Calculated properties

PBEsol run on NiCu₂Mn₂O₆ [R3, No. 146] finished: calculated density = 6.144 g/cm^3, average distance from each atom to its closest neighbor = 1.953 angstrom, lattice parameter along the a axis = 4.937 angstrom, unit-cell edge length c = 15.05 angstrom, average distance from the Cu site to its 11 nearest neighbors = 2.439 angstrom
PBEsol run on Y₃MnAl₃SiGe [P6̄, No. 174], spins alternating (10-10) planes finished: calculated density = 4.920 g/cm^3, average distance from each atom to its closest neighbor = 2.708 angstrom
PBEsol run on GaBiTe [Pnma] finished: calculated density = 7.465 g/cm^3, average distance from each atom to its closest neighbor = 2.695 angstrom, lattice parameter along the a axis = 16.58 angstrom, b-axis length = 4.265 angstrom, unit-cell edge length c = 5.113 angstrom, average distance from the Ga site to its 4 nearest neighbors = 2.713 angstrom
r2SCAN run on Co₂PtPdNi₄ [Pmm2, No. 25] finished: calculated density = 11.37 g/cm^3, average distance from each atom to its closest neighbor = 2.497 angstrom, lattice parameter along the a axis = 3.626 angstrom, b-axis length = 3.656 angstrom, unit-cell edge length c = 7.205 angstrom, average distance from the Co site to its 12 nearest neighbors = 2.567 angstrom
r2SCAN run on Rh2Co [C2/m] finished: calculated density = 11.22 g/cm^3, average distance from each atom to its closest neighbor = 2.576 angstrom, lattice parameter along the a axis = 9.641 angstrom, b-axis length = 2.676 angstrom, unit-cell edge length c = 6.274 angstrom, cell angle beta (conventional cell) = 104.4 °
HSE06 run on Pb₂MoO₅ (dilead molybdate) [I4mm, No. 107] finished: calculated density = 6.276 g/cm^3, average distance from each atom to its closest neighbor = 1.965 angstrom, lattice parameter along the a axis = 5.820 angstrom, unit-cell edge length c = 9.223 angstrom, average distance from the Pb site to its 4 nearest neighbors = 2.369 angstrom; vs experimental value: Pb2MoO5 (C2/m): density 7.1 g/cm³ (single crystal)
r2SCAN run on La2Sc4Sb2S [Cm] finished: calculated density = 5.119 g/cm^3, average distance from each atom to its closest neighbor = 2.822 angstrom, lattice parameter along the a axis = 12.42 angstrom, b-axis length = 4.062 angstrom, unit-cell edge length c = 9.437 angstrom, cell angle beta (conventional cell) = 92.20 °
r2SCAN run on La₄ZnAg₂In [R3̄m, No. 166] finished: calculated density = 6.965 g/cm^3, average distance from each atom to its closest neighbor = 3.248 angstrom, lattice parameter along the a axis = 5.441 angstrom, unit-cell edge length c = 26.55 angstrom, average distance from the Zn site to its 8 nearest neighbors = 3.256 angstrom
PBEsol run on LaRu₃B₂ [P6/mmm, No. 191] finished: calculated density = 9.656 g/cm^3, average distance from each atom to its closest neighbor = 2.324 angstrom, lattice parameter along the a axis = 5.551 angstrom, unit-cell edge length c = 2.989 angstrom, average distance from the La site to its 20 nearest neighbors = 3.152 angstrom; vs experimental value: a = 5.605, c = 3.006 Å (diffraction)
r2SCAN run on Zr₂IrRh₃ [R3̄m, No. 166] finished: calculated density = 11.46 g/cm^3, average distance from each atom to its closest neighbor = 2.737 angstrom, lattice parameter along the a axis = 5.169 angstrom, unit-cell edge length c = 12.84 angstrom, average distance from the Rh site to its 6 nearest neighbors = 2.592 angstrom
r2SCAN run on YPd2Pb2 [I4/mmm] finished: calculated density = 9.980 g/cm^3, average distance from each atom to its closest neighbor = 2.858 angstrom, lattice parameter along the a axis = 4.671 angstrom, unit-cell edge length c = 10.92 angstrom, average distance from the Pb site to its 5 nearest neighbors = 2.711 angstrom
r2SCAN run on K₂TaBr₆ [Fm3̄m, No. 225], -1.2% uniaxial strain along [110] finished: calculated density = 4.284 g/cm^3, average distance from each atom to its closest neighbor = 2.804 angstrom, shortest K nearest-neighbour distance = 3.662 angstrom, distance from potassium to the furthest atom in its first coordination sphere = 3.711 angstrom, average transverse strain = 0.330 %